At the PBE+D3(BJ) level, Ga2Tl2S3Se (P3m1) shows a D_calc of 6.018 g/cm³, an average nearest-neighbor distance of 2.509 Å, a lattice parameter a of 3.802 Å, a unit-cell parameter c of 15.94 Å and an average Tl-site bond length (4 nearest neighbors) of 2.631 Å.
According to DFT-r2SCAN, ordered Na0.5Li0.5Pd3 (C2/m) (ε_biax = +1% in the (001) plane) has a first-shell Li bond distance (max.) of 2.828 Å and a strain component in the direction normal to (001) of -1.290 %.
At the PET-OMAD-S (machine-learned potential) level, Pb3HgSnS5 (I4mm) shows a lowest zone-center optical phonon frequency (negative if imaginary) of -58.61 cm⁻¹.
At the GFN1-xTB (tight binding) level, Si2GeN4 (P1) ([010] axis strained uniaxially by +0.5%) shows an average volume per atom of 11.9 Å³ per atom.
According to DFT-PBE, C40 vanadium disilicide has an average volume per atom of 12.8 Å³ per atom. When it is measured, the volume is 12.82 Å³/atom (diffraction).
At the PBE0 level, NaAgO (sodium silver oxide) (F-43m) (ε_biax = -1% in the (001) plane) shows a calculated min. direct gap of 0.832 eV.
According to SevenNet-0 (machine-learned potential), barium zirconium oxide (I4/mcm) ([001] axis strained uniaxially by -1%) (remark: doubtful) has a lowest zone-center optical phonon frequency (negative if imaginary) of -39.47 cm⁻¹.
At the DFT-PBE level, Ba2Co2Pd3Al4 (Cmce) shows an average volume per atom of 19.9 Å³ per atom.